First-principles data

MACE-MPA-0 (machine-learned potential) gives ordered Cd0.8Hg0.2S0.4Te0.6 (space group Cm) (ε_biax = +2% in the (100) plane) a volume per atom of 32.9 Å^3/atom.
PET-OMAD-S (machine-learned potential) gives InGaPSb (space group P3m1) (+0.8% biaxial strain in the (0001) plane) a volume per atom of 27.2 Å^3/atom.
DFT-r2SCAN gives Sc4O3S3 (space group P2/m) (remark: doubtful) a hole effective mass (harmonic mean over directions) of 0.376 m_0.
MACE-MPA-0 (machine-learned potential) predicts that stannite Cu2HgSiTe4 (space group I-42m) (-2.4% biaxial strain in the (001) plane) (remark: without LO-TO splitting) has a top zone-centre optical mode of 328 1/cm.
GW (G0W0 from LDA) predicts that Na2MgZnAs2 (space group P-4m2) has a computed smallest valence-to-conduction band gap at the same k-point of 1.026 eV.
DFT-PBEsol predicts that B4Sb3P (space group P-43m) has a volume per atom of 16.1 Å^3/atom.
Experimentally, unstrained SiO2 (cristobalite, P41212) has a static permittivity of 3.81 (ceramic, microwave frequency). DFT-PBEsol gives alpha-cristobalite SiO2 (space group P41212) (+2% biaxial strain in the (100) plane) an ε_s of 3.9.
SCAN gives ferroelectric orthorhombic hafnium dioxide (uniaxial strain ∥ [010]: -1.6%) a hole effective mass (harmonic mean over directions) of 2.229 m_0.
Measurements on ScAlO3 (Pnma) find a volume of 9.30 Å³/atom (283 K, diffraction). DFT (LDA) gives ScAlO3 (space group I4/mcm) a volume per atom of 9.1 Å^3/atom.
GW (G0W0 from PBEsol) predicts that lithium hydroxide (space group P2_1/m) has a computed band gap of 7.40 eV.
DFT-PBEsol predicts that scandium thallium selenide (ScTlSe2) (space group R-3m) (uniaxial strain ∥ [0001]: -1.2%) (remark: without LO-TO splitting) has a top zone-centre optical mode of 263 1/cm.
optB88-vdW predicts that ordered ReS1.5Se0.5 (space group R3m) has a density of states N(E) averaged over approximately E_F ± 0.2 eV of 0.805 states/eV per atom.
DFT-PBEsol gives Hf2TiVSe8 (space group Pm) a density of states N(E) averaged over approximately E_F ± 0.4 eV of 0.378 states/eV per atom, a degree of spin polarisation around E_F of 69.73 % and a largest local spin magnetic moment μ_spin of 1.054 Bohr magnetons.
PET-OMat-S+D3(BJ) (machine-learned potential) gives ZrTi3N4Cl4 (space group Cmm2) an incompressibility of 48 GPa.
SevenNet-l3i5 (machine-learned potential) predicts that strontium cadmium arsenide (SrCd2As2) (space group P-3m1) (remark: without LO-TO splitting) has a top zone-centre optical mode of 145 1/cm.
DFT (LDA) predicts that 1T-HfS2 (space group P-3m1) (+1.12% shear strain between [1-100] and [0001]) (remark: doubtful) has a CBM effective mass of 0.53 m_0.